Crystal	Space group	Theory	Result	measured
tetragonal CsNaSe	#129	GGA-PBEsol	volume 32.6 Å3/atom	volume 33.56 Å³/atom (diffraction)
monoclinic Rb4IrO4	#12	MACE-MPA-0 (machine-learned potential)	formation energy -1.29 eV atom⁻¹	-
AuCu5	P4/mmm	EAM (force field)	volume 12.9 Å3/atom	-
tetragonal ZrIr2Ga	#123	LDA	theoretical band gap 0.00 eV	-